DFT results

the Ba-Pd-Au-Sn compound Ba2Pd4AuSn3 (P-4m2) was studied in r2SCAN meta-GGA, where its volume per atom equals 24 Å3/atom.
Ca4Sn2N (calcium tin nitride) (I41/amd) was studied in r2SCAN meta-GGA, where its volume per atom equals 25 Å3/atom.
Within r2SCAN+U, CoLi2OF3 (P41) is found to have a volume per atom of 10 Å3/atom.
the La-Pt-Ga compound La3Pt2Ga4 (C2/m) was studied in r2SCAN meta-GGA, where its volume per atom equals 23 Å3/atom.
NaCa2InCl8 (sodium calcium indium chloride) (P2/m) was studied in r2SCAN+rVV10, where its volume per atom equals 26 Å3/atom.
Within r2SCAN meta-GGA, SrZnAs2 (strontium zinc arsenide) (I4/mmm) is found to have a volume per atom of 23 Å3/atom.
As measured, CePO4 (P21/c) has a volume of 12.37 Å³/atom (diffraction). rhabdophane-type cerium(III) phosphate was studied in r2SCAN+U, where its volume per atom equals 16 Å3/atom.
Within r2SCAN meta-GGA, SrPF (Cmcm) is found to have a volume per atom of 19 Å3/atom.
Within r2SCAN meta-GGA, La4N2S (C2/m) is found to have a volume per atom of 24 Å3/atom.
Measurements on SmZrF7 (P21) find a volume of 15.87 Å³/atom (diffraction). Within r2SCAN meta-GGA, SmZrF7 (samarium zirconium fluoride) (P21/c) is found to have a volume per atom of 16 Å3/atom.
Within r2SCAN meta-GGA, Ti4Nb4Ir (I4/mmm) is found to have a volume per atom of 17 Å3/atom.
Ca2Co5B4 (calcium cobalt boride) (Fmmm) was studied in r2SCAN meta-GGA, where its volume per atom equals 11 Å3/atom.